| compound | symmetry | case | method | remark | result | experimental value |
|---|---|---|---|---|---|---|
| TaVWN3 | Amm2 | - | r2SCAN meta-GGA | - | unit-cell edge length a 2.808 Å; lattice parameter b 2.863 Å; c lattice constant 14.80 Å; density 12.78 g cm⁻³; average nearest-neighbour interatomic distance 2.151 Å; minimum first-shell distance around Ta 2.158 Å | - |
| NbMoN2 | P-3m1 | [0001] axis strained uniaxially by -2% | GGA-PBE | - | unit-cell edge length a 2.906 Å; c lattice constant 5.639 Å; density 8.732 g cm⁻³; average nearest-neighbour interatomic distance 2.184 Å; minimum first-shell distance around Nb 2.206 Å; maximum first-shell bond length around niobium 2.206 Å | - |
| MgZnF4 | Cmmm | - | DFT-LDA | - | unit-cell edge length a 6.475 Å; lattice parameter b 6.506 Å; c lattice constant 3.048 Å; density 4.285 g cm⁻³; average nearest-neighbour interatomic distance 1.965 Å; minimum first-shell distance around Mg 1.953 Å | - |
| cubic potassium tin iodide | - | pressure: 6 GPa | r2SCAN meta-GGA | - | unit-cell edge length a 5.778 Å; density 4.635 g cm⁻³; average nearest-neighbour interatomic distance 3.129 Å; minimum first-shell distance around I 2.889 Å; maximum first-shell bond length around iodine 2.889 Å; relative volume change -19.72 % | - |
| PbSiCSn | Pmm2 | - | rev-vdW-DF2 | - | unit-cell edge length a 3.130 Å; lattice parameter b 3.412 Å; c lattice constant 8.494 Å; density 6.701 g cm⁻³; average nearest-neighbour interatomic distance 2.216 Å; minimum first-shell distance around Si 1.835 Å | - |
| Ga5As3Sb2 | Cm | biaxial ε_∥ = -0.75%, (001) plane | GGA-PBE | - | unit-cell edge length a 13.82 Å; lattice parameter b 4.176 Å; c lattice constant 10.31 Å; density 5.215 g cm⁻³; average nearest-neighbour interatomic distance 2.530 Å; minimum first-shell distance around As 2.493 Å | - |
| HfTi2C2N | P-3m1 | - | GGA-PBEsol | - | unit-cell edge length a 3.096 Å; c lattice constant 7.577 Å; density 8.242 g cm⁻³; average nearest-neighbour interatomic distance 2.166 Å | - |
| W2CoAsP2 | C2/m | - | GGA-PBE | - | unit-cell edge length a 12.71 Å; lattice parameter b 3.309 Å; c lattice constant 8.590 Å; conventional-cell β 103.7 degrees | - |
| β-ditantalum nitride | - | - | GGA-PBE | - | unit-cell edge length a 5.316 Å; c lattice constant 4.961 Å; density 15.43 g cm⁻³; average nearest-neighbour interatomic distance 2.157 Å; minimum first-shell distance around Ta 2.153 Å; maximum first-shell bond length around tantalum 2.172 Å | a = 5.285, c = 4.919 Å; Ta2N (P63/mmc): density 15.6 g/cm³ (300 K, bulk material) |
| CdZn3S3Se | R3m | -0.5% uniaxial strain along [0001] | GGA-PBEsol | - | unit-cell edge length a 7.865 Å; c lattice constant 9.525 Å; density 4.723 g cm⁻³; average nearest-neighbour interatomic distance 2.370 Å; minimum first-shell distance around S 2.338 Å; maximum first-shell bond length around sulfur 2.501 Å | - |
| NbTi3Si4 | Pmmm | +1.5% biaxial strain in the (001) plane | GGA-PBEsol | - | unit-cell edge length a 3.602 Å; lattice parameter b 4.377 Å; c lattice constant 7.455 Å; density 4.929 g cm⁻³; average nearest-neighbour interatomic distance 2.583 Å; minimum first-shell distance around Nb 2.619 Å | - |
| Ge8Si7C | Cm | pressure: 4 GPa | DFT-LDA | - | unit-cell edge length a 12.42 Å; lattice parameter b 3.752 Å; c lattice constant 13.02 Å; density 4.392 g cm⁻³; average nearest-neighbour interatomic distance 2.236 Å; minimum first-shell distance around Ge 2.012 Å | - |
| rutile titanium dioxide | - | biaxial ε_∥ = +2.25%, (001) plane | GGA-PBE | - | unit-cell edge length a 4.751 Å; c lattice constant 2.931 Å; density 4.009 g cm⁻³; average nearest-neighbour interatomic distance 1.958 Å; minimum first-shell distance around O 1.958 Å; maximum first-shell bond length around oxygen 2.061 Å | unstrained TiO2 (rutile, P42/mnm): a = 4.593, c = 2.961 Å, density 4.24 g/cm³ (specific gravity of mineral) |
| Sm3Fe2Co9C4 | P6/mmm | - | GGA-PBE | - | unit-cell edge length a 5.113 Å; c lattice constant 9.433 Å | - |
| CrPbP | P21/c | - | GGA-PBE | - | unit-cell edge length a 6.151 Å; lattice parameter b 6.200 Å; c lattice constant 7.027 Å; conventional-cell β 113.5 degrees | - |
| Rb4Si2GeCS2 | Cm | [100] axis strained uniaxially by +1.6% | GGA-PBE | - | unit-cell edge length a 14.67 Å; lattice parameter b 5.962 Å; c lattice constant 7.404 Å; density 3.095 g cm⁻³; average nearest-neighbour interatomic distance 2.572 Å; minimum first-shell distance around Si 1.816 Å | - |
| Ta5W2C7 | R-3m | pressure: 10 GPa | r2SCAN meta-GGA | - | unit-cell edge length a 3.108 Å; c lattice constant 53.24 Å; density 15.17 g cm⁻³; average nearest-neighbour interatomic distance 2.186 Å; minimum first-shell distance around C 2.145 Å; maximum first-shell bond length around carbon 2.219 Å | - |
| Zr2Mo5CrN8 | P2/m | +2.4% biaxial strain in the (001) plane | GGA-PBEsol | - | unit-cell edge length a 5.074 Å; lattice parameter b 2.950 Å; c lattice constant 11.16 Å; density 8.212 g cm⁻³; average nearest-neighbour interatomic distance 2.151 Å; minimum first-shell distance around Zr 2.246 Å | - |
| Li2MnV3O8 | R3m | - | GGA-PBE | - | unit-cell edge length a 5.795 Å; c lattice constant 14.81 Å; density 4.044 g cm⁻³; average nearest-neighbour interatomic distance 1.947 Å | - |
| mercury telluride (HgTe) | P3221 | - | GGA-PBE | doubtful | unit-cell edge length a 4.739 Å | - |
| Y3CoB7 | Cmcm | - | GGA-PBE | - | unit-cell edge length a 3.402 Å; lattice parameter b 15.73 Å; c lattice constant 9.327 Å | - |
| InGa2Al3N6 | P3m1 | [0001] axis strained uniaxially by -1% | GGA-PBEsol | - | unit-cell edge length a 3.206 Å; c lattice constant 15.50 Å; density 5.048 g cm⁻³; average nearest-neighbour interatomic distance 1.920 Å; minimum first-shell distance around N 1.866 Å; maximum first-shell bond length around nitrogen 2.165 Å | - |
| WMoO6 | P21/m | biaxial ε_∥ = +2%, (001) plane | GGA-PBE | - | unit-cell edge length a 6.839 Å; lattice parameter b 5.436 Å; c lattice constant 6.576 Å; density 5.273 g cm⁻³; average nearest-neighbour interatomic distance 1.828 Å; minimum first-shell distance around Mo 1.724 Å | - |
| InGa2Sb2As | P3m1 | pressure: 6 GPa | r2SCAN meta-GGA | - | unit-cell edge length a 4.207 Å; c lattice constant 10.29 Å; density 6.026 g cm⁻³; average nearest-neighbour interatomic distance 2.515 Å; average of the 4 shortest interatomic distances from the Sb site 2.598 Å | - |
| ZrTi4N5 | Immm | biaxial ε_∥ = -1%, (001) plane | r2SCAN meta-GGA | - | unit-cell edge length a 3.020 Å; lattice parameter b 4.292 Å; c lattice constant 15.36 Å; density 5.882 g cm⁻³; average nearest-neighbour interatomic distance 2.117 Å; minimum first-shell distance around N 2.108 Å | - |
| HfTi2NiSi4 | Pm | [001] axis strained uniaxially by -1.5% | GGA-PBEsol | - | unit-cell edge length a 4.970 Å; lattice parameter b 3.856 Å; c lattice constant 6.125 Å; density 6.434 g cm⁻³; average nearest-neighbour interatomic distance 2.457 Å; minimum first-shell distance around Si 2.279 Å | - |
| HfZr4N5 | R-3m | biaxial ε_∥ = +2%, (0001) plane | GGA-PBE | - | unit-cell edge length a 3.306 Å; c lattice constant 39.06 Å; density 8.264 g cm⁻³; average nearest-neighbour interatomic distance 2.299 Å; minimum first-shell distance around Zr 2.306 Å; maximum first-shell bond length around zirconium 2.346 Å | - |
| Ni2InSn | P4mm | at 4 GPa | GGA-PBEsol | - | unit-cell edge length a 3.424 Å; c lattice constant 5.296 Å; density 9.385 g cm⁻³; average nearest-neighbour interatomic distance 2.503 Å | - |
| Pb3HgVP4 | P-43m | at 2 GPa | GGA-PBEsol | - | unit-cell edge length a 6.144 Å; density 7.140 g cm⁻³; average nearest-neighbour interatomic distance 2.521 Å; minimum first-shell distance around V 2.222 Å; maximum first-shell bond length around vanadium 2.222 Å; relative volume change -3.376 % | - |
| lead hafnate (PbHfO3) | P4mm | [001] axis strained uniaxially by -1.6% | GGA-PBEsol | - | unit-cell edge length a 4.113 Å; c lattice constant 4.112 Å; density 10.35 g cm⁻³; average nearest-neighbour interatomic distance 2.133 Å; minimum first-shell distance around O 1.975 Å; maximum first-shell bond length around oxygen 2.138 Å | - |
| CuGaBTe4 | I-4 | [001] axis strained uniaxially by -1% | GGA-PBE | - | unit-cell edge length a 5.555 Å; c lattice constant 11.94 Å; density 5.899 g cm⁻³; average nearest-neighbour interatomic distance 2.391 Å; minimum first-shell distance around Te 2.299 Å; maximum first-shell bond length around tellurium 2.661 Å | - |
| Pb2BiTaO6 | R-3 | [11-20] axis strained uniaxially by +1% | GGA-PBE | - | unit-cell edge length a 6.146 Å; c lattice constant 14.18 Å; density 9.600 g cm⁻³; average nearest-neighbour interatomic distance 2.161 Å; minimum first-shell distance around O 2.012 Å; maximum first-shell bond length around oxygen 2.020 Å | - |